Calculated properties

1. NbWCoAl6 in P2: PET-OMat-S (machine-learned potential) (remark: without LO-TO splitting) top zone-centre optical mode 409 cm^-1
2. Al4Ga2P3As3 in P3m1: DFT-PBEsol (remark: without LO-TO splitting) top zone-centre optical mode 451 cm^-1
3. Al3Se3S in R-3m: DFT-PBEsol (remark: without LO-TO splitting) top zone-centre optical mode 383 cm^-1
4. VCr2GaO6 (vanadium chromium gallium oxide) in R3: CHGNet 0.3.0 (machine-learned potential) (remark: not the ground state; without LO-TO splitting) top zone-centre optical mode 548 cm^-1
5. intermetallic Co4AgRu5 in P4/mmm: DFT-PBEsol (remark: without LO-TO splitting) top zone-centre optical mode 266 cm^-1
6. Cs2NaMnH6 in P-3m1: MACE-MPA-0 (machine-learned potential) (remark: without LO-TO splitting) top zone-centre optical mode 1438 cm^-1
7. ZrBi2Sb (zirconium bismuth antimonide) in Cmc2_1: DFT-PBEsol (remark: without LO-TO splitting) top zone-centre optical mode 175 cm^-1
8. Ta2W3Mo2 in R-3m: PET-MAD-S 1.6 (machine-learned potential) (remark: without LO-TO splitting) top zone-centre optical mode 217 cm^-1
9. intermetallic Sc2Rh4GaAl in P4/mmm: DFT-HSE06 (remark: without LO-TO splitting) top zone-centre optical mode 374 cm^-1
10. AuGaO2 (gold gallium oxide) in P6_3/mmc: DFT-PBEsol (remark: without LO-TO splitting) top zone-centre optical mode 694 cm^-1
11. HfTi2Fe3Ir3Ga3 in Imm2: PET-OMat-S (machine-learned potential) (remark: without LO-TO splitting) top zone-centre optical mode 285 cm^-1
12. Zr4N2O5 in I4cm: HISS (remark: without LO-TO splitting) top zone-centre optical mode 801 cm^-1
13. In2CrO6 in I-42m: DFT-PBEsol (remark: without LO-TO splitting) top zone-centre optical mode 974 cm^-1
14. TlAuCdS2 (thallium gold cadmium sulfide) in P2/c: PET-MAD-S 1.6 (machine-learned potential) (remark: without LO-TO splitting) top zone-centre optical mode 328 cm^-1
15. NaCdBr3 (sodium cadmium bromide) in R-3: MACE-MPA-0 (machine-learned potential) (remark: without LO-TO splitting) top zone-centre optical mode 147 cm^-1
16. Li2RhGa in F-43m: N12 (remark: doubtful: the differences between the cells may be largely numerical noise or rounding; without LO-TO splitting) top zone-centre optical mode 470 cm^-1
17. ZnSe (zinc monoselenide) in P6_3mc, -2.4% uniaxial strain along [11-20]: DFT-PBEsol (remark: without LO-TO splitting) top zone-centre optical mode 248 cm^-1 [experiment: unstrained ZnSe (zinc blende, F-43m): highest zone-centre phonon 205 cm⁻¹ (powder, 300 K, Raman scattering)]
18. FePd2Ni in P2/m: DFT-PBEsol (remark: without LO-TO splitting) top zone-centre optical mode 272 cm^-1
19. Ni3Sb (nickel antimonide) in I4/mmm: DFT-HSE06 (remark: without LO-TO splitting) top zone-centre optical mode 260 cm^-1
20. C6H8N3S5Re in P-1: HSE06+D3(BJ) (remark: without LO-TO splitting) top zone-centre optical mode 3575 cm^-1
21. C4Cl3CoO4Pb in R3: rVV10 (remark: without LO-TO splitting) top zone-centre optical mode 2081 cm^-1
22. AcFeO6I in P312: SevenNet-0 (machine-learned potential) (remark: without LO-TO splitting) top zone-centre optical mode 543 cm^-1
23. CdMnO3 (cadmium manganese oxide) in I4/mcm: MACE-MPA-0 (machine-learned potential) (remark: not the ground state; without LO-TO splitting) top zone-centre optical mode 516 cm^-1
24. C24H18N6 in P-1, at 1.5 GPa: rVV10 (remark: doubtful: the cell isn't fully relaxed; without LO-TO splitting) top zone-centre optical mode 3199 cm^-1